First-principles data

| formula | symmetry | case | functional | remark | calculated minimum vertical band gap [eV] | observed |
|---|---|---|---|---|---|---|
| Ga3ScO6 | Cm | - | DFT-PBE | - | 2.624 | - |
| PbFCl-type SrFI | - | - | DFT-HSE06 | - | 5.410 | - |
| Sc3SbTe6 | - | sheet | DFT-HSE06 | - | 1.502 | - |
| SiGe5N8 | Pm | +0.75% uniaxial strain along [001] | HSE06@PBE | - | 3.971 | - |
| ordered Sn0.5Ge0.5Se0.25Te0.75 | Cm | ε_[001] = -1.5%, uniaxial | DFT-r2SCAN | - | 0.581 | - |
| ordered W0.5Mo0.5Te2 | C2/m | ε_[001] = -0.8%, uniaxial | rev-vdW-DF2 | - | 0.959 | - |
| SiP2O7 | P63/m | (0001)-plane biaxial strain: -1% | DFT (LDA) | - | 6.110 | - |
| AgSrLaTeO6 | F-43m | - | PBE+D3 | doubtful: the gap is so narrow that the bands may be crossed or inverted | 0.077 | - |
| ordered Hf0.75Zr0.25O2 | C2/m | (001)-plane biaxial strain: -2% | r²SCANh | - | 5.366 | - |
| HfZrS2Se2 | - | sheet | HSE03 | - | 1.266 | - |
| MoTiN2O2 | C2/m | (010)-plane biaxial strain: +1% | GLLB-SC | - | 2.997 | - |
| GeSi3O8 | P3 | -1% biaxial strain in the (0001) plane | PBE0@PBE | - | 7.592 | - |
| rock-salt BN | - | - | DFT (LDA) | - | 5.826 | BN (hexagonal (layered), P63/mmc): smallest direct gap 6.42 eV (film, 300 K, photocurrent excitation spectroscopy) |
| monoclinic NbAlO4 | - | - | GW (G₀W₀@PBE) | - | 5.997 | - |
| AlGaYN3 | P3m1 | - | DFT-PBE | - | 1.585 | - |
| ordered Ge0.75Si0.25O2 | Cmmm | - | DFT-r2SCAN | - | 3.106 | - |
| ordered MgS0.5Se0.5 | R-3m | - | mBJ | - | 3.774 | - |
| ordered Sc0.5Ga0.5N | C2/m | - | DFT-PBE | - | 1.188 | - |
| calomel (HgCl) | - | same cell size and shape as HgBr | DFT (LDA) | - | 3.058 | - |
| ordered Sn0.25Ge0.75O2 | P2 | - | GW (G₀W₀@PBEsol) | - | 3.389 | - |
| SnZrBa2O6 | Fm-3m | under 6 GPa pressure | MS2 | - | 4.990 | BaZr0.5Sn0.5O3 (alloy, Pm-3m) at ambient pressure: band gap 4.2 eV (UV-vis diffuse reflectance at room temperature) |
| Hf2Se3S | - | sheet, -1.6% uniaxial strain along a shortest lattice vector | revTPSS | - | 0.461 | - |
| cubic PbCsBr3 | - | shear strain of +1.5% between the [110] and [001] directions | HSE06@PBE | - | 1.964 | - |
| Bi2OTe2 | P4/nmm | same cell size and shape as Bi2OSe2 | HSE06@PBE | - | 0.636 | - |
| AlCl3 | - | 2D sheet, isotropic in-plane strain of +2% | HSE06@PBE | - | 7.105 | - |
| Sn2CO6 | C222 | under 3 GPa pressure | HSE06@PBE | - | 3.477 | - |
| Zr2Si3C5 | R3m | - | DFT-PBEsol | - | 1.144 | - |
| Al2SeS | P-6m2 | on the lattice of Ga2SeS | HSE06@PBE | - | 2.928 | - |
| α-quartz SiO2 | - | (10-10)-plane biaxial strain: +2.4% | HSE06@PBE | - | 7.594 | unstrained SiO2 (P42/mnm): optical gap 8.75 eV (single crystal, 290 K, optical absorption threshold) |
| CdS | P63mc | - | PBE0 | - | 2.709 | CdS (β, zincblende, F-43m): band gap 2.5 eV |
| B2NP | R3m | - | LDA (VWN) | - | 1.441 | - |
| Ge3Si3N8 | P-6 | - | HSE06@PBE | - | 4.372 | - |